Computed values

La2 S2 Te1 [I4/mmm, tetragonal], pressure: 2 GPa
functional: GGA-PBE
atomic volume: 30 Å3/atom

SnGeSi2O8 [C2]
functional: GGA-PBEsol
formation enthalpy: -2.2 eV per atom

rock-salt CdTe [Fm-3m, cubic], (001) biaxial strain, ε = +0.5%
functional: GGA-PBE
remark: doubtful
N(EF): 0.525 states/eV per atom

Ge1 Ir2 Si1 [Pmn21, orthorhombic], -1% uniaxial strain parallel to [100]
functional: GGA-PBEsol
length of lattice vector a: 3.327 angstrom
unit cell dimension b: 5.596 angstrom
unit-cell parameter c: 6.304 angstrom
density ρ: 13.73 g/cc
average nearest-neighbour interatomic distance: 2.451 angstrom
shortest Ge–neighbor distance in the first coordination shell: 2.474 angstrom

Mg1 O2 Zn1 [Cm, monoclinic], -3% uniaxial strain parallel to [100]
functional: PBE0
calculated energy band gap: 4.3 eV
experiment: Mg1 O2 Zn1 (alloy, P63mc): band gap 4.5 eV (film)

YAgTe2 [P-421m]
functional: GGA-PBEsol
calculated smallest valence-to-conduction band gap at the same k-point: 0.795 eV

CdSnO2 [P4mm], on the lattice of MgSnO2
functional: rev-vdW-DF2
remark: doubtful
average electron effective mass: 0.21 m₀

O1 Sr1 [P63/mmc, hexagonal], wurtzite-type initial configuration
functional: TPSS
formation enthalpy: -2.7 eV per atom
experiment: O1 Sr1 (NaCl type, Fm-3m): formation enthalpy -592 kJ/mol (298 K)